Simulation summary

ordered GaSe0.5S0.5 (space group P63mc) was studied in r²SCAN+rVV10, where its shear modulus equals 21 GPa and its elastic modulus (E) equals 52 GPa. Li2NiSn (space group F-43m) was studied in DFT (r2SCAN), where its shear modulus equals 41 GPa and its elastic modulus (E) equals 102 GPa. WTeSe (space group P-3m1) was studied in r²SCAN+rVV10, where its shear modulus equals 35 GPa and its elastic modulus (E) equals 84 GPa. Within DFT (r2SCAN), ZrI2 (space group P63/mmc) is found to have a shear modulus of 14 GPa and an elastic modulus (E) of 35 GPa. Within DFT (r2SCAN), GdLu3O6 (space group R3) is found to have a shear modulus of 71 GPa and an elastic modulus (E) of 185 GPa. half-Heusler ThPtSn was studied in DFT (r2SCAN), where its shear modulus equals 46 GPa and its elastic modulus (E) equals 122 GPa. CsRb4SnP3 (space group P21/c) was studied in r²SCAN+rVV10, where its shear modulus equals 10 GPa and its elastic modulus (E) equals 26 GPa. Within DFT (r2SCAN), aluminum nitride (space group Pbam) is found to have a shear modulus of 128 GPa and an elastic modulus (E) of 317 GPa. In experiments on AlN (P63mc), the shear modulus is 135 GPa (isotropic average of measured elastic constants). In experiments on AlN (phase not stated), the Young's modulus is 310 GPa (ceramic, liquid-phase sintered).